DFT results

formula & space group & case & method & remark & result & lab value \\
\hline
NiTiF$_6$ & No. 148 & - & HSE06 hybrid DFT & without scattering by spins & 300 K lattice thermal conductivity (LTC) along a from the Peierls–Boltzmann equation using HSE06 3.13 W/(m·K); lattice thermal conductivity along the b axis at 300 K from the Boltzmann transport equation with HSE06 3.13 W/(m·K); lattice thermal conductivity along the c axis at 300 K (BTE, HSE06) 3.79 W/(m·K); average lattice thermal conductivity without isotope scattering at 300 K from the Boltzmann transport equation using HSE06 3.36 W/(m·K); lattice thermal conductivity (LTC) along the highest-LTC direction, HSE06-BTE, 300 K 3.79 W/(m·K) & - \\
Cu$_2$CdCl$_4$ & No. 111 & - & HSE06 hybrid DFT & - & calculated minimum direct energy gap 2.52 eV; ρ$_{calc}$ 3.68 g/cm3; energy relative to competing phases 21 meV/atom & - \\
Rb$_2$Te$_2$ & No. 189 & - & r2SCAN+rVV10 & - & cell volume per atom 46.6 Å3/atom & - \\
Zn$_3$BeO$_4$ & No. 121 & light: 220, lifetime: 1, gap: HSE06, bands: semilocal & HSE06, without spin-orbit coupling & - & calculated cell absorber E$_g$ 3.38 eV & - \\
Ba3ZnGa & Cmcm & - & r2SCAN+rVV10 & - & net spin moment 0.00 Bohr magnetons per atom & - \\
Sc$_4$NiRh & No. 97 & (310) face & r2SCAN meta-GGA & - & γ$_{surf}$ 1.40 J/m^2 & - \\
ScVO$_2$(TeO$_3$)$_2$ & No. 14 & - & HSE06 hybrid DFT & - & calculated band gap 3.77 eV & - \\
Ag$_2$MgGeTe$_4$ & No. 82 & temperature: 900, bands: hse06, carriers: electrons, doping: 19 & perturbation theory (r2SCAN) & - & high-frequency dielectric constant used as input to AMSET 9.8 & - \\
Lu$_2$WO$_6$ & No. 13 & - & HSE06 hybrid DFT & - & calculated band gap 4.81 eV & - \\
cesium pentatitanate & No. 12 & - & r2SCANh & - & high-frequency dielectric constant 3.87; frequency of the lowest-lying optic mode at the zone centre 26 cm^-1; highest phonon frequency at Γ with the non-analytical term correction 993 cm^-1 & - \\
In2AlN3 & Cmc21 & - & r2SCAN meta-GGA & - & orientationally averaged coefficient of linear thermal expansion α$_L$ at 300 K from fully quasiharmonic r²SCAN calculations 3.8 10⁻⁶/K; fraction of the positive contribution to thermal expansion canceled by modes with negative Grüneisen parameters at 300 K (r2SCAN) 3 % & - \\
MgHg2Se3 & Imm2 & - & AMSET without the carriers' screening of phonons (r2SCAN's bands fitted to HSE06's, with spin-orbit coupling) & - & polar optical phonon (POP) fraction of intrinsic electron scattering at 600 K 98 %; n-type power factor anisotropy at 600 K (AMSET, best-axis peak over worst-axis value at the same doping) 1.1; AMSET power factor at 600 K and optimal electron doping along the most favourable axis 3.2 μW/(cm K²); σ (AMSET, n$_e$ = 10¹⁹ cm⁻³, T = 600 K) 191 S/cm; electron mobility at n = 10¹⁹ cm⁻³ and 600 K (AMSET) 119 cm²/Vs & - \\
KAlTe$_2$ & No. 140 & - & r2SCAN meta-GGA & - & cell volume per atom 32.8 Å3/atom & - \\
Y$_5$Sb$_4$S & No. 166 & - & r2SCAN meta-GGA & - & shear modulus G 43 GPa; modulus of elasticity in tension 106 GPa & - \\
ZrFe$_6$Ge$_6$ & No. 191 & - & r2SCAN meta-GGA & - & shear modulus G 89 GPa; modulus of elasticity in tension 222 GPa & - \\
thorium orthogermanate & No. 88 & - & r2SCAN+rVV10 & - & bulk modulus K 194 GPa & bulk modulus = 184 GPa (scheelite) \\
ordered Cd$_{0.8}$Zn$_{0.2}$S & No. 82 & - & r2SCAN meta-GGA & - & ρ$_{calc}$ 4.66 g/cm3; energy relative to competing phases 7 meV/atom; cohesive energy 2.89 eV per atom & - \\
perovskite potassium metatantalate & - & - & r2SCANh & without LO-TO splitting & ω$_{max}$(Γ) 536 cm^-1 & highest zone-centre phonon = 546 cm⁻¹ (single crystal, 300 K, hyper-Raman scattering) \\
BeSnSb$_2$ & No. 122 & - & Boltzmann equation in r2SCAN+rVV10 & - & relative coherence contribution to the lattice thermal conductivity at 300 K (BTE, r2SCAN) 0.43 %; κ$_L$ anisotropy (max/min) at 300 K from the r²SCAN phonon BTE 1.15; lowest principal lattice thermal conductivity at 300 K from the phonon Boltzmann equation with r2SCAN force constants 18.27 W/(m·K); mean relative phonon linewidth at 300 K (BTE, r2SCAN) 0.45 %; direction-averaged lattice thermal conductivity κ$_L$ at 300 K from dispersion-corrected r2SCAN 20.07 W/(m·K) & - \\
BaAuSi & No. 187 & (11-21) face & r2SCAN meta-GGA & - & γ$_{surf}$ 0.80 J/m^2 & - \\
HfRh$_3$B & No. 221 & - & r2SCAN meta-GGA & - & ρ$_{calc}$ 12.05 g/cm3; energy relative to competing phases 48 meV/atom; cohesive energy 6.59 eV per atom; density of states at the Fermi level 0.02 per eV per atom & - \\
Ca$_6$ThO$_8$ & No. 225 & - & HSE06 hybrid DFT & - & calculated minimum direct energy gap 5.30 eV; calculated band gap with SOC 4.81 eV & - \\
hexagonal dicobalt germanide & - & - & r2SCAN+rVV10 & - & largest local moment 1.55 μ_B; magnetization 0.00 T; abs((N_↑ − N_↓)/(N_↑ + N_↓)) at E$_F$ 0.00 %; energy by which FM order is favored over the best competing order -39 meV per magnetic atom & - \\
Zn$_3$In$_2$O$_6$ & No. 1 & - & DD-r2SCANH with spin-orbit coupling & - & minimum direct energy gap less the fundamental gap with the dielectric-dependent hybrid DD-r²SCANH 0.00 eV & - \\